When CuIn<sub>2</sub>TiO<sub>6</sub> (P1) is calculated with r2SCAN+U, the formation enthalpy is -2.0 eV per atom.

When Rb<sub>2</sub>CaTiF<sub>6</sub> (Fm-3m) is calculated with r²SCAN, the formation enthalpy is -3.4 eV per atom.

When MgCr<sub>2</sub>O<sub>2</sub>Cl<sub>4</sub> (P2<sub>1</sub>/c) is calculated with r2SCAN+rVV10, the formation enthalpy is -2.1 eV per atom.

We ran r²SCAN on PdIn<sub>2</sub>S<sub>4</sub> (I4/m) and found that its formation enthalpy is -0.6 eV per atom.

When HfAuAl (F-43m) is calculated with r2SCANh, the formation enthalpy is -0.6 eV per atom.

We ran r²SCAN on NaLi2ScS3 (P3m1) and found that its formation enthalpy is -1.7 eV per atom.

We ran r²SCAN on Li<sub>3</sub>Ga<sub>3</sub>(BO<sub>3</sub>)<sub>4</sub> (I-43d) and found that its formation enthalpy is -2.4 eV per atom.

When PdPtI<sub>8</sub> (I4<sub>1</sub>) is calculated with r2SCAN+rVV10, the formation enthalpy is -0.2 eV per atom.

When W<sub>2</sub>O<sub>3</sub>Cl<sub>4</sub> (C2/m) is calculated with r2SCAN+rVV10, the formation enthalpy is -1.7 eV per atom.

When AgZn<sub>2</sub>InTe<sub>4</sub> (I-42m) is calculated with HSE, the formation enthalpy is -0.5 eV per atom.

We ran r²SCAN on LiInSi<sub>2</sub>N<sub>4</sub> (Pc) and found that its formation enthalpy is -1.0 eV per atom.

We ran r2SCAN+rVV10 on LaRhSb (Pnma) and found that its formation enthalpy is -1.1 eV per atom.

When Li<sub>2</sub>SrOs<sub>2</sub>O<sub>7</sub> (I4/mmm) is calculated with r²SCAN, the formation enthalpy is -1.8 eV per atom.

When LaCu<sub>2</sub>Ge<sub>2</sub> (I4/mmm) is calculated with r²SCAN, the formation enthalpy is -0.6 eV per atom.

When V<sub>2</sub>Ni<sub>3</sub>Be (P6<sub>3</sub>/mmc) is calculated with r²SCAN, the formation enthalpy is -0.2 eV per atom.

When MnTh<sub>2</sub>GeO<sub>3</sub> (P4/nmm) is calculated with r²SCAN, the formation enthalpy is -2.9 eV per atom.

When NaSrHfNbO6 (F-43m) is calculated with r²SCAN, the formation enthalpy is -3.2 eV per atom.

We ran GGA-PBEsol on Ba3Au (P63/mcm) and found that its formation enthalpy is -0.4 eV per atom.

When ZnSi<sub>4</sub>P<sub>4</sub>Br<sub>2</sub> (R-3m) is calculated with r²SCAN, the formation enthalpy is -0.4 eV per atom.

We ran GGA-PBE on LaHfNbO<sub>6</sub> (C2) and found that its formation enthalpy is -3.2 eV per atom.

In experiments on BiBr3 (P21/c), the formation enthalpy is -276 kJ/mol, or -0.715 eV per atom (at 298 K). We ran r2SCAN+D4 on BiBr<sub>3</sub> (Cmc2<sub>1</sub>) and found that its formation enthalpy is -0.8 eV per atom.

We ran GGA-PBE on Ag2TeO4 (Fddd) and found that its formation enthalpy is -0.5 eV per atom.

We ran r²SCAN on ordered Hf<sub>0.5</sub>Ti<sub>0.5</sub>N (R-3m) and found that its formation enthalpy is -1.9 eV per atom.

When tetragonal K3MnH5 (I4/mcm) is calculated with r²SCAN, the formation enthalpy is -0.2 eV per atom.